DFT results

Compound  Symmetry  Theory  Static relative permittivity  experimental value
AgBiO2  P21/m  r²SCAN+D4  21.8  -
monoclinic Ca4LuO10B3  Cm  DFT (r2SCAN)  10.3  -
Sr2ScNbO6  P21/c  DFT (r2SCAN)  39.7  -
wolframite TaInO4  -  hybrid DFT (HSE06)  16.9  -
orthorhombic MgCa3O4  Cmmm  DFT (r2SCAN)  17.7  MgCa3O4 (alloy, Fm-3m): static permittivity = 10 (film, 15 nm, capacitance-voltage)
monoclinic RhMnNd2O6  P21/c  r²SCAN, with HSE06's ε∞  17.8  -
monoclinic Al4La2Ba6O15  Cc  DFT (r2SCAN)  22.8  -
triclinic La2B4O9  P-1  hybrid DFT (HSE06)  11.4  -
monoclinic Nd2Si2O7  P21/c  DFT (r2SCAN)  12.4  -
orthorhombic Mn2CaO4  Pbcm  r²SCAN, with HSE06's ε∞  15.9  -
SrTa2O6  Pnma  hybrid DFT (HSE06)  49.0  SrTa2O6 (phase not stated): static permittivity = 110
scheelite WSrO4  I41/a  r²SCAN+U  8.7  static permittivity = 7.9 (ceramic, microwave frequency)